First-principles data

## Fe2CoAu (space group P4/mmm), -1.5% biaxial strain in the (110) plane
PBEsol results
density of states N(E) averaged over approximately E_F ± 0.2 eV: 0.956 states/eV per atom
average band velocity magnitude at E_F: 2.801 10⁵ m/s
spin polarisation of the electronic states near the Fermi level: -66.91 %
maximum site-projected spin moment: 2.674 Bohr magnetons

## Fe2CoPt5Ni2 (space group #99), biaxially strained by -0.5% in the (100) plane
PBE results
atomic volume: 14 Å^3/atom

## GeHf3O8 (space group P-4m2)
HSE06@PBE results
calculated energy band gap: 6.1 eV

## Ba2CeRuO6 (space group #225)
PBEsol results
net magnetization: 0.2 μ_B/atom

## TaVW2S8 (space group Pmm2), on the lattice of TaNbW2S8
r2SCAN results
density of states N(E) averaged over approximately E_F ± 0.4 eV: 0.156 states/eV per atom
spin polarisation of the electronic states near the Fermi level: -34.99 %
maximum site-projected spin moment: 1.283 Bohr magnetons

## PbSe2O5 (space group P21/c), -1% uniaxial strain along [010]
r2SCAN+rVV10 results
conduction-band effective mass: 1.64 m_e

## Y2CdSe4 (space group #156), external pressure of 1 GPa
revTPSS results
conduction-band effective mass: 0.78 m_e

## Al2Ga2P3As (space group #6)
PBEsol results
remark: doubtful
conduction-band effective mass: 0.30 m_e

## TaNbMo2Co8 (space group #156)
MACE-MPA-0 (machine-learned potential) results
K_0: 220 GPa

## InLiSe (space group P4/mmm)
optB86b-vdW results
remark: doubtful: it includes the strain energy of another functional's geometry
formation enthalpy: -0.5 eV per atom

## SiGe (space group P-6m2)
GFN1-xTB (tight binding) results
shear modulus (VRH average): 37.37 GPa
VRH-averaged elastic modulus E: 96.27 GPa
elastic stiffness c11: 133.4 GPa
elastic stiffness c12: 51.91 GPa
elastic stiffness c13: 40.84 GPa
elastic stiffness c33: 147.9 GPa

## SnSb2O6 (space group #146), R3 ordering, 80% unlike pairs
r2SCAN results
ΔE relative to the R3 ordered structure (50% unlike pairs): 0.000 meV per atom

## Nb2C (space group P-3m1), -0.75% uniaxial strain along [11-20]
PBEsol results
density of states N(E) averaged over approximately E_F ± 0.2 eV: 0.467 states/eV per atom

## ordered Ta0.5Nb0.5Co3 (space group #187), +1.2% strain applied along the [0001] axis
PET-OMat-S (machine-learned potential) results
E_strain: 1.757 meV per atom
uniaxial stress (+ tensile, − compressive): 3.812 GPa

## SnMoS4 (space group P3m1)
rev-vdW-DF2 results
a: 3.473 Å
lattice parameter c: 11.72 Å
density: 4.651 g cm⁻³
mean distance to the closest neighbouring atom: 2.502 Å

## lithium zinc thiophosphate (LiZnPS4) (space group #82), biaxially strained by -3% in the (001) plane
PBEsol results
a: 5.552 Å
lattice parameter c: 9.233 Å
density: 2.702 g cm⁻³
mean distance to the closest neighbouring atom: 2.136 Å
shortest P–X distance (X in the first shell): 2.051 Å
d_max from P to its first coordination shell: 2.051 Å
experimental value: unstrained LiZnPS4 (I-4): a = 5.738, c = 8.914 Å (diffraction)

## LiCu2H6 (space group #150)
PET-OMat-S (machine-learned potential) results
formation enthalpy: 0.2 eV per atom

## GaBP2 (space group #115)
PBE results
atomic volume: 16 Å^3/atom

## Sb2PCl2I, 2D sheet
r2SCAN results
electron affinity (EA): 4.0 eV

## Mg3Ni3As4 (space group #215)
PBEsol results
remark: without LO-TO splitting
highest optical phonon frequency at Γ: 295 cm^-1

## Ta2N2PCl (space group #7), biaxially strained by +2% in the (010) plane
PBE results
d_max from P to its first coordination shell: 2.552 Å
out-of-plane strain normal to (010): -1.048 %

## BaSrHfTiO6 (space group Pmm2), -4.5% biaxial strain in the (001) plane
PBEsol results
calculated energy band gap: 2.9 eV

## CaMg2Bi2 (space group P-3m1)
LDA results
calculated minimum vertical band gap: 0.421 eV

## Cu2InAlO4 (space group #164), -0.5% strain applied along the [0001] axis
MACE-MPA-0 (machine-learned potential) results
E_strain: 0.307 meV per atom
uniaxial stress (+ tensile, − compressive): -1.607 GPa